Calculated properties

NbAu in Pnma was studied in HISS, where its theoretical band gap equals 0.0 eV.
Within rev-vdW-DF2, HfTi7S8 in #187 (remark: doubtful: the average over energy may be far from the value at the Fermi level itself, and can even change the other way) is found to have a density of states within about 0.4 eV of the Fermi level of 0.326 states/eV per atom.
Within PBEsol, Ti2Nb4Ni9 in #2 is found to have an energy of formation of -0.2 eV per atom.
Within PBEsol, RhPtAl2 in #123 is found to have an energy of formation of -1.0 eV per atom.
Within vdW-DF-C09, SrCa3Po4 in #221 is found to have an energy of formation of -1.5 eV per atom.
2H delafossite AgAlO2 ((11-20)-plane biaxial strain: +2.4%, cell clamped out of plane) was studied in PET-OMAD-S (machine-learned potential), where its energy relative to the unstrained cell equals 16.40 meV/atom and its mean in-plane stress, positive in tension equals 9.348 GPa.
Within HSE06, C8H32B6CrO2 in P21/c (remark: not the ground state; doubtful: the run may have ended in a false, metastable or unconverged electronic or spin state) is found to have a theoretical band gap of 3.3 eV.
Within r2SCAN, PbZn7S7Se in #156 is found to have a mean electron mass of 1.03 electron masses.
Within MACE-MPA-0 (machine-learned potential), Pd3Hg4 in Immm is found to have a lowest optical phonon at the zone centre (negative if imaginary) of 28.69 cm⁻¹.
Within vdW-DF3-opt2, dehydroxylated pyrophyllite (Al2Si4O11) in P-1 is found to have a theoretical band gap of 4.2 eV.
Within LDA (VWN), Ni2Cu in #164 (under biaxial strain of +0.75% in the (0001) plane) is found to have a net moment of 0.3 μB per atom.
Within rev-vdW-DF2, Bi2STe2 in #10 is found to have a theoretical band gap of 0.3 eV. In experiments on Bi2STe2 (R-3m), the band gap is 0.22 eV (polycrystal, from the Seebeck coefficient against temperature).